| crystal | space group | system | theory | remark | result | lab value |
|---|---|---|---|---|---|---|
| Mn5AlB6 | Pmmm, no. 47 | - | r2SCAN meta-GGA | - | bulk modulus K 181 GPa | - |
| (010)-oriented Y4PtS2 surface | Cmcm, no. 63 | - | r2SCAN meta-GGA | - | workfunction 3.07 eV | - |
| Ti2InN MAX phase | - | - | HSE06 hybrid DFT | - | calculated energy band gap 0.00 eV | band gap = 0 eV (Cr2AlC type, a metal, no gap) |
| Sr4ON2 | P2/m | (20-1) surface | r2SCAN meta-GGA | - | workfunction 2.05 eV | - |
| CaIn2S4 | I-4, no. 82 | - | r²SCAN+rVV10 | - | crystal density 3.74 g/cc; cohesive energy (E_coh) 4.00 eV/atom | CaIn2S4 (spinel, Fd-3m): density = 4.1 g/cm³ |
| Cs2CaCl4 | Pnma | - | r2SCAN meta-GGA | - | crystal density 2.70 g/cc; E_hull (compound itself excluded from the hull) 124 meV per atom; cohesive energy (E_coh) 3.62 eV/atom | - |
| Zr8Ni7RuSi8 | Pm, no. 6 | - | r2SCAN meta-GGA | - | average volume per atom 15.0 Å3/atom | - |
| YCu8 | R-3m | - | r2SCAN meta-GGA | - | crystal density 8.20 g/cc; E_hull (compound itself excluded from the hull) 30 meV per atom; cohesive energy (E_coh) 4.02 eV/atom; electronic DOS g(E_F) 0.43 per eV per atom | - |
| (110)-oriented Zr3NbO surface | Pm-3m, no. 221 | - | r2SCAN meta-GGA | - | specific surface energy 1.93 J/m² | - |
| NiIrGa2 | P4/mmm, no. 123 | - | r2SCAN meta-GGA | - | magnetic moment per atom 0.00 μB/atom | - |
| Cs2PdSe2 | P21/m, no. 11 | - | r²SCAN+rVV10 | - | E_form -0.99 eV/atom | - |
| Ag3PS4 | Pmn21, no. 31 | - | HSE06 hybrid DFT | - | average volume per atom 22.0 Å3/atom | volume = 21.32 Å³/atom (diffraction) |
| Al2SiSe | P-4m2, no. 115 | - | r²SCAN+rVV10 | - | magnetic moment per atom 0.00 μB/atom | - |
| Sr20Ag17Au16 | Cm, no. 8 | - | r²SCAN+rVV10 | - | bulk modulus K 40 GPa | - |
| Na2Ba5Mg3H18 | R-3 | - | DD-RSH-CAM with spin-orbit coupling | - | calculated smallest vertical gap relative to the band gap E_g, both from DD-RSH-CAM 0.05 eV | - |
| CdZnGeSiN4 | I-4 | - | r2SCAN meta-GGA | - | magnetic moment per atom 0.00 μB/atom | - |
| KGd3O2NBr3 | Fmmm, no. 69 | - | an estimate of Ce³⁺'s light (PBEsol ΔSCF and a learned potential's force constants) | - | estimated ΔE_Stokes(Ce³⁺) 0.39 eV; estimated bandwidth of each component of the Ce³⁺ emission doublet at 300 K 272 meV | - |
| Ho2ScHfRe6Ir2 | P3m1, no. 156 | - | r2SCAN meta-GGA | 4f moments left out | magnetic moment per atom 0.00 μB/atom | - |
| CsBa2BiI2 | P-3m1 | - | r²SCAN+rVV10 | - | G 10 GPa; elastic modulus 25 GPa | - |
| layered Li2MnO3 | - | ion: H, by: interstitial, directions: 1 | r²SCAN+U (on a learned potential's structures, which DFT didn't relax again where its forces were small, with any size correction from that potential's own relaxations) | - | migration energy E_m of H_i along the easiest route 0.41 eV | - |
| KZnH3 | P212121, no. 19 | - | HSE06 hybrid DFT | - | calculated energy band gap 5.15 eV | - |
| FeCo3C2 | Pm, no. 6 | - | r2SCAN meta-GGA | - | average volume per atom 9.2 Å3/atom | - |
| FeB3 | P-6m2, no. 187 | - | r2SCAN meta-GGA | - | E_form -0.07 eV/atom | - |
| Ni4Pd | Immm, no. 71 | - | r2SCAN meta-GGA | - | E_form 0.04 eV/atom | - |